DFT results

compound & symmetry & case & theory & remark & result & measured \\
\hline
Zn₃Cd₂S₅ & C2 & - & GLLB-SC & - & computed largest gap near EF 2.945 eV; computed E_LUMO − E_HOMO 2.945 eV & - \\
AgP₂BiS₆ & P1̄ & - & HSE06 hybrid DFT & - & computed largest gap near EF 2.127 eV; computed E_LUMO − E_HOMO 2.127 eV & band gap 1.7 eV (powder, 295 K, diffuse reflectance) \\
GaS & R-3m & Al substituting for Ga, 7.14% Al & HSE06+D3 & - & computed largest gap near EF 2.570 eV; computed E_LUMO − E_HOMO 2.570 eV & GaS (3-layer polytype, R-3m): band gap 2.55 eV (film, room-temperature photoluminescence) \\
Cd₅MgS₄Te₂ & Cm & point defect Cu_Cd (site 3 of 5), 1 of 15 replaced & HSE06 hybrid DFT & - & computed largest gap near EF 1.296 eV; computed E_LUMO − E_HOMO 0.000 eV & - \\
cotunnite HfO₂ & - & point defect Co_Hf, 25% Co doping & GW (G0W0 from r2SCAN) & doubtful: the cells may be in different spin or electronic states, so their differences needn't come from the stated change & computed largest gap near EF 1.441 eV; computed E_LUMO − E_HOMO 1.441 eV & undoped HfO2 (phase not stated): band gap 5.8 eV (approximate value) \\
In5Ga2P5As2 & Imm2 & neutral In vacancy (site 3 of 5), 28-atom cell & HSE06 hybrid DFT & - & computed largest gap near EF 0.662 eV; computed E_LUMO − E_HOMO 0.000 eV & - \\
GaIn₃As₄ & Pmm2 & point defect V_Ga×, cell size N_atoms = 32 & HSE06 hybrid DFT & - & computed largest gap near EF 0.492 eV; computed E_LUMO − E_HOMO 0.000 eV & undoped GaIn3As4 (alloy, F-43m): band gap 0.57 eV (13 K, photoluminescence) \\
Zn₈SSe₇ & R3m & point defect V_Zn× (site 8 of 8), cell size N_atoms = 48 & HISS & doubtful: the moment doesn't fit the electron count, so bands are partly filled on this k-mesh & computed largest gap near EF 2.287 eV; computed E_LUMO − E_HOMO 0.000 eV; total spin magnetic moment of the cell 1 Bohr magnetons; maximum site-projected spin moment 0.360 Bohr magnetons & - \\
Ga₁₂AlAg₁₃O₂₆ & R3̄ & - & HSE06 hybrid DFT & - & computed largest gap near EF 2.095 eV; computed E_LUMO − E_HOMO 2.095 eV & - \\
Li₂TeI₆ & - & point defect Se_Te in a sheet, 1 of 7 replaced & DFT (PBEsol) & - & computed largest gap near EF 1.924 eV; computed E_LUMO − E_HOMO 1.924 eV & - \\
beta-HgS & - & point defect Co_Hg, 1 of 16 replaced & LC-ωPBE & - & computed largest gap near EF 5.134 eV; computed E_LUMO − E_HOMO 5.134 eV; total spin magnetic moment of the cell 3 Bohr magnetons; maximum site-projected spin moment 2.557 Bohr magnetons & HgS (F-43m): optical gap 0.54 eV (film, absorption edge from transmission and reflection) \\
Ba2La2ZnW2O12 & R-3 & Nb substituting for W, 1 in 4 & HSE06 hybrid DFT & - & computed largest gap near EF 4.235 eV; total spin magnetic moment of the cell 1 Bohr magnetons; maximum site-projected spin moment 0.207 Bohr magnetons & undoped Ba2La2ZnW2O12 (R-3): band gap 3.75 eV (powder, diffuse reflectance) \\
3R-GaAgO₂ & - & point defect Au_Ag, 1 of 7 replaced & mTASK & - & computed largest gap near EF 1.486 eV; computed E_LUMO − E_HOMO 1.486 eV & undoped GaAgO2 (α, R-3m): band gap 2.4 eV \\
monoclinic double perovskite NbScSr₂O₆ & - & point defect Cl_O (site 2 of 3), 1 of 24 replaced & r2SCAN+D3(BJ)-ATM & doubtful: the cells may differ in a second way, such as a distortion that only some of them made, so their differences needn't come from the stated change & computed largest gap near EF 3.436 eV & - \\
Bi2STeI2 & - & Br substituting for I (site 2 of 2) in a sheet, 1 in 12 & HSEsol & - & computed largest gap near EF 1.934 eV; computed E_LUMO − E_HOMO 1.934 eV & - \\
monoclinic In₂Ge₂O₇ & - & - & PBE0 & - & computed largest gap near EF 4.593 eV; computed E_LUMO − E_HOMO 4.593 eV & band gap 4.43 eV \\
Th2S3-type Ti₂O₃ & Pnma & - & GW (G0W0 from r2SCAN) & - & computed largest gap near EF 1.614 eV; computed E_LUMO − E_HOMO 0.692 eV & Ti2O3 (R-3c): band gap 0.1 eV \\
Fe₂NaK₃O₈ & P3̄m1 & - & sX-LDA & - & computed largest gap near EF 2.352 eV; computed E_LUMO − E_HOMO 2.352 eV; maximum site-projected spin moment 3.336 Bohr magnetons & - \\
CaBa₃F₈ & I4/mmm & point defect Ca_Ba× (site 2 of 2), cell size N_atoms = 24 & rSCAN & - & computed largest gap near EF 6.935 eV; computed E_LUMO − E_HOMO 6.935 eV & - \\
Cu₃Gd₃Sb₄ & I4̄3d & point defect V_Cu×, cell size N_atoms = 40 & HSE06 hybrid DFT & doubtful & computed largest gap near EF 0.419 eV & - \\
HgSr₂O₂Br₂ & C2/m & point defect V_Hg×, cell size N_atoms = 28 & HSE06 hybrid DFT & - & computed largest gap near EF 2.554 eV; computed E_LUMO − E_HOMO 2.554 eV; total spin magnetic moment of the cell 2 Bohr magnetons; maximum site-projected spin moment 0.904 Bohr magnetons & - \\
Cd2HgZn2S5 & Cm & - & vdW-DF3-opt1 & - & computed largest gap near EF 0.738 eV; computed E_LUMO − E_HOMO 0.738 eV & - \\
CuAuF5 & C2/c & neutral F vacancy (next to 1 Au), 28-atom cell & r2SCAN+rVV10 & - & computed largest gap near EF 0.700 eV; computed E_LUMO − E_HOMO 0.700 eV & - \\
TlSr₂NaCl₆ & R3 & point defect Ag_Sr (site 2 of 2), 1 of 8 replaced & vdW-DF-C09 & - & computed largest gap near EF 4.199 eV; computed E_LUMO − E_HOMO 0.000 eV & - \\
cubic perovskite SrSiO₃ & - & point defect Mn_Si, 1 of 8 replaced & r2SCANh & - & computed largest gap near EF 2.443 eV; computed E_LUMO − E_HOMO 2.443 eV; total spin magnetic moment of the cell 3 Bohr magnetons; maximum site-projected spin moment 2.575 Bohr magnetons & - \\
TeSe2 & C2 & - & HSE06+D3(BJ) & - & computed largest gap near EF 1.228 eV; computed E_LUMO − E_HOMO 1.228 eV & - \\
wadsleyite (Mg₂SiO₄) & Imma & point defect Ni_Mg (site 2 of 3), 1 of 16 replaced & DFT (PBEsol) & - & computed largest gap near EF 1.683 eV; computed E_LUMO − E_HOMO 1.683 eV & undoped Mg2SiO4 (forsterite, Pnma): optical gap 7.5 eV (single crystal, onset of absorption, possibly excitonic, band gap may be higher, optical transmission) \\
SnHfO₄ & Pmmm & point defect V_O× (next to 1 Hf and 2 Sn), cell size N_atoms = 24 & HSE06 hybrid DFT & - & computed largest gap near EF 1.655 eV; computed E_LUMO − E_HOMO 1.655 eV & - \\
y-Y₂Si₂O₇ & - & point defect Fe_Si (site 1 of 2), 1 of 8 replaced & HSE06 hybrid DFT & - & computed largest gap near EF 2.628 eV; computed E_LUMO − E_HOMO 2.628 eV; total spin magnetic moment of the cell 4 Bohr magnetons; maximum site-projected spin moment 3.096 Bohr magnetons & - \\
Al₃Ga₄InAs₈ & Pm & point defect Sn_Al (site 1 of 3), 1 of 6 replaced & HSE06 hybrid DFT & - & computed largest gap near EF 1.100 eV; computed E_LUMO − E_HOMO 0.000 eV & - \\
ZrMgO₃ & R3̄ & - & DFT (PBEsol) & - & computed largest gap near EF 4.567 eV; computed E_LUMO − E_HOMO 4.567 eV & - \\
La₂MgGeO₆ & R3̄ & point defect Fe_Mg, 1 of 4 replaced & HSE06 hybrid DFT & - & computed largest gap near EF 3.658 eV; computed E_LUMO − E_HOMO 3.658 eV; total spin magnetic moment of the cell 4 Bohr magnetons; maximum site-projected spin moment 3.568 Bohr magnetons & - \\